At the PET-OMat-S (machine-learned potential) level, Mg4CuTl in I422 shows a Voigt–Reuss–Hill shear modulus of 10.35 GPa, a polycrystalline Young's modulus (Hill) of 28.89 GPa, a c11 of 53.54 GPa, a c12 of 46.34 GPa, a c13 of 33.78 GPa and a c33 of 78.64 GPa.
At the PET-OMAD-S (machine-learned potential) level, tetragonal GeSi4C4Sn in I-4 shows a Voigt–Reuss–Hill shear modulus of 116.6 GPa, a polycrystalline Young's modulus (Hill) of 281.0 GPa, a c11 of 287.7 GPa, a c12 of 81.53 GPa, a c13 of 105.0 GPa and a c33 of 267.9 GPa.
At the PET-OMat-S (machine-learned potential) level, tetragonal NbVIr2 in P4/mmm shows a Voigt–Reuss–Hill shear modulus of 121.9 GPa, a polycrystalline Young's modulus (Hill) of 315.4 GPa, a c11 of 444.7 GPa, a c12 of 125.5 GPa, a c13 of 185.0 GPa and a c33 of 416.7 GPa.
According to MACE-MPA-0 (machine-learned potential), monoclinic Au2AgPdIn2 in C2 (remark: doubtful: the cells may differ in a second way, such as a distortion that only some of them made, so their differences needn't come from the stated change) has a Voigt–Reuss–Hill shear modulus of 19.61 GPa and a polycrystalline Young's modulus (Hill) of 55.17 GPa.
According to PET-OMAD-S+D3(BJ) (machine-learned potential), trigonal Ag2HfCl6 in P-31m has a Voigt–Reuss–Hill shear modulus of 6.81 GPa, a polycrystalline Young's modulus (Hill) of 18.55 GPa, a c11 of 42.63 GPa, a c12 of 25.32 GPa, a c13 of 10.42 GPa and a c33 of 31.40 GPa.
At the PET-OMat-S (machine-learned potential) level, tetragonal HfNi6Al in P4/mmm shows a Voigt–Reuss–Hill shear modulus of 90.24 GPa, a polycrystalline Young's modulus (Hill) of 232.8 GPa, a c11 of 270.4 GPa, a c12 of 135.2 GPa, a c13 of 149.9 GPa and a c33 of 251.0 GPa.
At the MACE-MPA-0+D3(BJ) (machine-learned potential) level, trigonal Ag2NaTa3O9 in P-3m1 shows a Voigt–Reuss–Hill shear modulus of 92.73 GPa, a polycrystalline Young's modulus (Hill) of 240.8 GPa, a c11 of 314.9 GPa, a c12 of 129.2 GPa, a c13 of 154.0 GPa and a c33 of 286.4 GPa.
According to SevenNet-0 (machine-learned potential), tetragonal ScZnGa5 in P4/mmm has a Voigt–Reuss–Hill shear modulus of 4.80 GPa, a polycrystalline Young's modulus (Hill) of 14.03 GPa, a c11 of 61.96 GPa, a c12 of 53.68 GPa, a c13 of 57.04 GPa and a c33 of 71.61 GPa.
According to PET-OMAD-S (machine-learned potential), orthorhombic Ti3AlB4 in Pmmm has a Voigt–Reuss–Hill shear modulus of 165.8 GPa, a polycrystalline Young's modulus (Hill) of 382.9 GPa, a νH of 0.155, a vL (polycrystal) of 9.600 km s⁻¹, a speed of sound (shear waves, polycrystal) of 6.136 km s⁻¹ and a Debye characteristic temperature from elastic data of 929.3 K.
At the MACE-MPA-0 (machine-learned potential) level, trigonal Mg3Zn3S2Te4 in P3m1 shows a Voigt–Reuss–Hill shear modulus of 16.11 GPa, a polycrystalline Young's modulus (Hill) of 42.89 GPa, a c11 of 64.63 GPa, a c12 of 34.64 GPa, a c13 of 25.95 GPa and a c33 of 78.20 GPa.
According to r2SCAN meta-GGA, α-B in R-3m (at 2.5 GPa) has a Voigt–Reuss–Hill shear modulus of 214.9 GPa, a polycrystalline Young's modulus (Hill) of 488.8 GPa, a c11 of 483.1 GPa, a c12 of 117.4 GPa and a c13 of 45.32 GPa. In the lab, B (phase not stated) at ambient pressure shows a Young's modulus of 390 GPa. In the lab, B (β-rhombohedral (R-105), R-3m) at ambient pressure shows a shear modulus of 203 GPa (sound velocity).
At the MACE-MPA-0 (machine-learned potential) level, monoclinic Rb2KInBr4 in P2/m shows a Voigt–Reuss–Hill shear modulus of 6.09 GPa, a polycrystalline Young's modulus (Hill) of 15.86 GPa, a νH of 0.302, a vL (polycrystal) of 2.547 km s⁻¹, a speed of sound (shear waves, polycrystal) of 1.358 km s⁻¹ and a Debye characteristic temperature from elastic data of 131.5 K.
According to PET-OMAD-S (machine-learned potential), tetragonal CdMg2SeTe2 in I-4m2 has a Voigt–Reuss–Hill shear modulus of 12.24 GPa, a polycrystalline Young's modulus (Hill) of 33.22 GPa, a c11 of 60.01 GPa, a c12 of 25.40 GPa, a c13 of 33.89 GPa and a c33 of 44.91 GPa.
At the SevenNet-l3i5 (machine-learned potential) level, hexagonal Lu2CN2O2 in P63/mmc shows a Voigt–Reuss–Hill shear modulus of 37.03 GPa, a polycrystalline Young's modulus (Hill) of 101.8 GPa, a c11 of 195.2 GPa, a c12 of 97.26 GPa, a c13 of 97.04 GPa and a c33 of 257.6 GPa.
According to PET-MAD-S 1.6+D3(BJ) (machine-learned potential), orthorhombic SrYAgSSe2 in Cmcm has a Voigt–Reuss–Hill shear modulus of 29.51 GPa, a polycrystalline Young's modulus (Hill) of 74.88 GPa, a νH of 0.269, a vL (polycrystal) of 4.143 km s⁻¹, a speed of sound (shear waves, polycrystal) of 2.329 km s⁻¹ and a Debye characteristic temperature from elastic data of 267.0 K.
According to MACE-MPA-0 (machine-learned potential), tetragonal Au2PdSn in I-4m2 has a Voigt–Reuss–Hill shear modulus of 14.14 GPa, a polycrystalline Young's modulus (Hill) of 40.66 GPa, a c11 of 119.6 GPa, a c12 of 103.3 GPa, a c13 of 102.2 GPa and a c33 of 130.6 GPa.
At the DFT (PBEsol) level, Na2HgSnSSe3 in Cm shows a Voigt–Reuss–Hill shear modulus of 4.46 GPa, a polycrystalline Young's modulus (Hill) of 12.58 GPa, a νH of 0.410, a vL (polycrystal) of 2.557 km s⁻¹ and a speed of sound (shear waves, polycrystal) of 0.997 km s⁻¹.
According to PET-MAD-S 1.6 (machine-learned potential), rhombohedral LaHfP2 in R-3m has a Voigt–Reuss–Hill shear modulus of 65.32 GPa, a polycrystalline Young's modulus (Hill) of 160.4 GPa, a c11 of 174.0 GPa, a c12 of 43.20 GPa, a c13 of 70.59 GPa and a c33 of 168.7 GPa.
At the PET-OMAD-S (machine-learned potential) level, quartz (SiO2) in P3221 (at 4.5 GPa) shows a Voigt–Reuss–Hill shear modulus of 40.12 GPa, a polycrystalline Young's modulus (Hill) of 96.65 GPa, a c11 of 87.48 GPa, a c12 of 31.40 GPa, a c13 of 30.59 GPa and a c33 of 139.9 GPa. In experiments on SiO2 (P3221) at ambient pressure, the Young's modulus is 95.6 GPa (single crystal, Hill average of measured single-crystal constants). In experiments on SiO2 (alpha quartz, P3121) at ambient pressure, the C11 is 86.74 GPa (single crystal). In experiments on SiO2 (quartz, P3121) at ambient pressure, the shear modulus is 45 GPa. In experiments on SiO2 (quartz, trigonal, P3121) at ambient pressure, the C13 is 11.91 GPa (single crystal, 298 K). In experiments on SiO2 (α-quartz, P3121) at ambient pressure, the C12 is 7.1 GPa (single crystal, 298 K, constant electric field, average of literature values) and the C33 is 105.98 GPa.
At the DFT-LDA level, rhombohedral Ag3ScCl6 in R-3 shows a Voigt–Reuss–Hill shear modulus of 11.32 GPa, a polycrystalline Young's modulus (Hill) of 31.56 GPa, a c11 of 67.94 GPa, a c12 of 45.03 GPa, a c13 of 41.42 GPa and a c33 of 58.87 GPa.
According to DFT (PBEsol), orthorhombic MgHf2O5 in Cmcm has a Voigt–Reuss–Hill shear modulus of 64.90 GPa, a polycrystalline Young's modulus (Hill) of 170.9 GPa, a max. Γ phonon freq. (computed cell) of 731.3 1/cm, a νH of 0.317, a vL (polycrystal) of 5.777 km s⁻¹ and a speed of sound (shear waves, polycrystal) of 2.990 km s⁻¹.
According to PET-OMat-S (machine-learned potential), rhombohedral BeHg3TeS3 in R3m has a Voigt–Reuss–Hill shear modulus of 18.07 GPa, a polycrystalline Young's modulus (Hill) of 47.55 GPa, a max. Γ phonon freq. (computed cell) of 501.4 1/cm, a formation energy referenced to the P-43m phases of BeHg3Te4 and BeHg3S4 of 14.19 meV atom⁻¹, a νH of 0.316 and a vL (polycrystal) of 3.150 km s⁻¹.
According to PET-MAD-S 1.6 (machine-learned potential), triclinic RbScTeSe in P1 has a Voigt–Reuss–Hill shear modulus of 23.10 GPa, a polycrystalline Young's modulus (Hill) of 57.16 GPa, a max. Γ phonon freq. (computed cell) of 265.3 1/cm, a formation energy referenced to the R-3m phases of RbScTe2 and RbScSe2 of 14.07 meV atom⁻¹, a νH of 0.237 and a vL (polycrystal) of 3.848 km s⁻¹.
According to DFT (PBEsol), cubic KBaBi in F-43m has a Voigt–Reuss–Hill shear modulus of 8.92 GPa, a polycrystalline Young's modulus (Hill) of 23.13 GPa, a c11 of 33.38 GPa, a c12 of 11.64 GPa, a c44 of 7.82 GPa and a max. Γ phonon freq. (computed cell) of 109.8 1/cm.
According to SevenNet-l3i5 (machine-learned potential), trigonal MgSnS2 in P3m1 has a Voigt–Reuss–Hill shear modulus of 11.32 GPa, a polycrystalline Young's modulus (Hill) of 31.07 GPa, a c11 of 57.86 GPa, a c12 of 29.54 GPa, a c13 of 29.92 GPa and a c33 of 72.83 GPa.
At the PET-OMAD-S (machine-learned potential) level, PtAg in P-6m2 shows a Voigt–Reuss–Hill shear modulus of 55.99 GPa, a polycrystalline Young's modulus (Hill) of 152.2 GPa, a c11 of 321.0 GPa, a c12 of 147.8 GPa, a c13 of 110.6 GPa and a c33 of 256.8 GPa.
According to rVV10, ScAsS4 in P-1 has a Voigt–Reuss–Hill shear modulus of 14.72 GPa, a polycrystalline Young's modulus (Hill) of 36.95 GPa, a max. Γ phonon freq. (computed cell) of 412.8 1/cm and a νH of 0.256.
According to DFT (PBEsol), monoclinic Fr2Ga2Bi2O in C2/m has a Voigt–Reuss–Hill shear modulus of 12.86 GPa, a polycrystalline Young's modulus (Hill) of 32.30 GPa, a νH of 0.256, a vL (polycrystal) of 2.283 km s⁻¹, a speed of sound (shear waves, polycrystal) of 1.308 km s⁻¹ and a Debye characteristic temperature from elastic data of 136.0 K.
According to PET-MAD-S 1.6 (machine-learned potential), monoclinic Li2Hg2TeSe in C2/m has a Voigt–Reuss–Hill shear modulus of 9.53 GPa, a polycrystalline Young's modulus (Hill) of 24.65 GPa, a νH of 0.294, a vL (polycrystal) of 2.251 km s⁻¹, a speed of sound (shear waves, polycrystal) of 1.217 km s⁻¹ and a Debye characteristic temperature from elastic data of 135.2 K.
According to MACE-MPA-0 (machine-learned potential), tetragonal LiCa2SbO in P4/mmm has a Voigt–Reuss–Hill shear modulus of 44.93 GPa, a polycrystalline Young's modulus (Hill) of 106.8 GPa, a c11 of 110.0 GPa, a c12 of 33.65 GPa, a c13 of 34.28 GPa and a c33 of 91.71 GPa.
At the MACE-MPA-0 (machine-learned potential) level, tetragonal Ba2Sr7CaMg2 in I4mm shows a Voigt–Reuss–Hill shear modulus of 8.30 GPa, a polycrystalline Young's modulus (Hill) of 20.74 GPa, a max. Γ phonon freq. (computed cell) of 155.4 1/cm, a formation energy referenced to the P4/mmm phases of BaCa4Mg and BaSr4Mg of 2.764 meV atom⁻¹, a νH of 0.250 and a vL (polycrystal) of 3.004 km s⁻¹.
According to SevenNet-0 (machine-learned potential), hexagonal Zr2TaB6 in P6/mmm has a Voigt–Reuss–Hill shear modulus of 94.85 GPa, a polycrystalline Young's modulus (Hill) of 254.5 GPa, a c11 of 424.1 GPa, a c12 of 223.7 GPa, a c13 of 189.0 GPa and a c33 of 369.8 GPa.